{"compound": "SnGeS2TeSe", "system": "2D form", "method": "PBEsol", "lattice parameter a [angstrom]": 3.574, "b [angstrom]": 6.412, "⟨dNN⟩ [angstrom]": 2.555, "z_max − z_min of the atomic positions [angstrom]": 3.364, "average distance from Se to its 3 nearest neighbors [angstrom]": 2.594, "average distance from Te to its 3 nearest neighbors [angstrom]": 2.873}
{"compound": "Al2RhRu", "space_group": "P4/mmm", "method": "PBEsol", "lattice parameter a [angstrom]": 2.971, "c [angstrom]": 5.952}
{"compound": "Zn2CdO3", "space_group": "P2_1", "system": "Ni on the Zn site (NiZn) (site 2 of 2), 1/8 substitution", "method": "r²SCAN", "lattice parameter a [angstrom]": 3.364, "b [angstrom]": 5.301, "c [angstrom]": 8.976, "average distance from the dopant site to its 4 nearest neighbors [angstrom]": 1.974, "atomic volume change ΔΩ/Ω0 [%]": -0.203}
{"compound": "MoWSe2Te2", "space_group": "P-6m2", "system": "P on the Se site (PSe), 1/8 substitution", "method": "PBE+D3(BJ)", "lattice parameter a [angstrom]": 3.385, "c [angstrom]": 12.94, "average distance from the dopant site to its 3 nearest neighbors [angstrom]": 2.434, "atomic volume change ΔΩ/Ω0 [%]": -1.621}
{"compound": "Pt2LiS3", "space_group": "R-3m", "method": "PBEsol", "lattice parameter a [angstrom]": 7.034, "c [angstrom]": 15.68}
{"compound": "VAlC2", "space_group": "P6_3mc", "method": "PBEsol", "lattice parameter a [angstrom]": 3.288, "c [angstrom]": 9.826}
{"compound": "InLi3", "space_group": "Fm-3m", "system": "Ag on the Li site (AgLi) (next to 8 Li), 1/24 substitution", "method": "PBEsol", "lattice parameter a [angstrom]": 6.557, "average distance from the dopant site to its 8 nearest neighbors [angstrom]": 2.786, "atomic volume change ΔΩ/Ω0 [%]": -1.395}
{"compound": "Ti2SiGe", "space_group": "Cmmm", "system": "Nb on the Ti site (NbTi), Nb doping level: 6.25%", "method": "PBEsol", "lattice parameter a [angstrom]": 3.632, "b [angstrom]": 4.369, "c [angstrom]": 7.531, "average distance from the dopant site to its 12 nearest neighbors [angstrom]": 2.799, "atomic volume change ΔΩ/Ω0 [%]": 0.594}
{"compound": "silicon", "system": "Ga on a lattice site (GaSi), 1/54 substitution", "method": "PBE", "lattice parameter a [angstrom]": 5.483, "average distance from the dopant site to its 4 nearest neighbors [angstrom]": 2.414, "atomic volume change ΔΩ/Ω0 [%]": 0.373}
{"compound": "thortveitite-type indium disilicate", "method": "LDA", "lattice parameter a [angstrom]": 6.560, "b [angstrom]": 8.541, "c [angstrom]": 4.684, "cell angle beta (conventional cell) [°]": 102.5, "measured": "a = 6.626, b = 8.604, c = 4.707 Å (single crystal, 300 K, single-crystal X-ray diffraction, on the paper's own axes)"}
{"compound": "NiPdFe", "space_group": "Imm2", "method": "PBEsol", "lattice parameter a [angstrom]": 2.627, "b [angstrom]": 3.501, "c [angstrom]": 7.979, "density [g/cm³]": 9.998, "⟨dNN⟩ [angstrom]": 2.528, "minimum interatomic distance [angstrom]": 2.495}
{"compound": "ζ′-GaAg2", "system": "Sn on the Ga site (SnGa) (site 1 of 2), 1/9 substitution", "method": "r²SCAN", "lattice parameter a [angstrom]": 7.750, "c [angstrom]": 2.964, "average distance from the dopant site to its 11 nearest neighbors [angstrom]": 2.923, "atomic volume change ΔΩ/Ω0 [%]": 2.183}
{"compound": "Sc3AlN4", "space_group": "I4/mmm", "system": "In substituting for Al, 1 in 4", "method": "r²SCAN", "lattice parameter a [angstrom]": 4.463, "c [angstrom]": 8.849, "average distance from the dopant site to its 6 nearest neighbors [angstrom]": 2.317, "atomic volume change ΔΩ/Ω0 [%]": 2.274}
{"compound": "sodium germanate", "space_group": "Cmc2_1", "system": "Ga on the Ge site (GaGe), 1/6 substitution", "method": "PBEsol", "lattice parameter a [angstrom]": 10.82, "b [angstrom]": 6.314, "c [angstrom]": 4.937, "average distance from the dopant site to its 4 nearest neighbors [angstrom]": 1.847, "atomic volume change ΔΩ/Ω0 [%]": 0.752}
{"compound": "CdZnSeTe", "space_group": "P3m1", "system": "P substituting for Te (site 3 of 3), 1 in 9", "method": "PBE", "lattice parameter a [angstrom]": 4.310, "c [angstrom]": 21.63, "average distance from the dopant site to its 4 nearest neighbors [angstrom]": 2.391, "atomic volume change ΔΩ/Ω0 [%]": -2.324}
{"compound": "ZrTaC2", "space_group": "P4/mmm", "system": "under -1.6% of biaxial strain in the (001) plane", "method": "PBE", "lattice parameter a [angstrom]": 3.193, "c [angstrom]": 4.598}
{"compound": "In4Ga4SSe7", "space_group": "P3m1", "method": "PBE+D3(BJ)", "lattice parameter a [angstrom]": 3.870, "c [angstrom]": 32.62}
{"compound": "MgKAs", "space_group": "Pmmn", "system": "Ag on the Mg site (AgMg), ε_biaxial = -3%, strain plane (100) in the ordered-cell basis, doping level 1/8", "method": "PBE", "lattice parameter a [angstrom]": 4.440, "b [angstrom]": 4.600, "c [angstrom]": 7.632, "average distance from the dopant site to its 4 nearest neighbors [angstrom]": 2.782, "atomic volume change ΔΩ/Ω0 [%]": -0.561}
{"compound": "beta1-trinickel silicide", "method": "PBE", "lattice parameter a [angstrom]": 3.506, "measured": "a = 3.507 Å (Cu3Au type)"}
{"compound": "Co9WTa2", "space_group": "R-3m", "method": "PBEsol", "lattice parameter a [angstrom]": 5.064, "c [angstrom]": 18.43, "density [g/cm³]": 13.10, "⟨dNN⟩ [angstrom]": 2.454, "minimum interatomic distance [angstrom]": 2.409}
{"compound": "WNiSrBaO6", "space_group": "F-43m", "method": "PBEsol", "lattice parameter a [angstrom]": 7.930}
{"compound": "Ge3Si", "space_group": "P3m1", "system": "Al on the Ge site (AlGe) (site 2 of 6), 1/24 substitution", "method": "PBE", "lattice parameter a [angstrom]": 4.013, "c [angstrom]": 13.21, "average distance from the dopant site to its 4 nearest neighbors [angstrom]": 2.453, "atomic volume change ΔΩ/Ω0 [%]": 0.363}
{"compound": "CuPt-ordered GaInSb2", "system": "Mg on the Ga site (MgGa), 1/7 substitution", "method": "PBEsol", "lattice parameter a [angstrom]": 4.468, "c [angstrom]": 22.02, "average distance from the dopant site to its 4 nearest neighbors [angstrom]": 2.791, "atomic volume change ΔΩ/Ω0 [%]": 0.276}
{"compound": "bismuth oxytelluride", "space_group": "I4/mmm", "system": "P on the O site (PO), P doping level: 25%", "method": "PBEsol", "lattice parameter a [angstrom]": 4.117, "c [angstrom]": 12.80, "average distance from the dopant site to its 4 nearest neighbors [angstrom]": 2.584, "atomic volume change ΔΩ/Ω0 [%]": 9.163}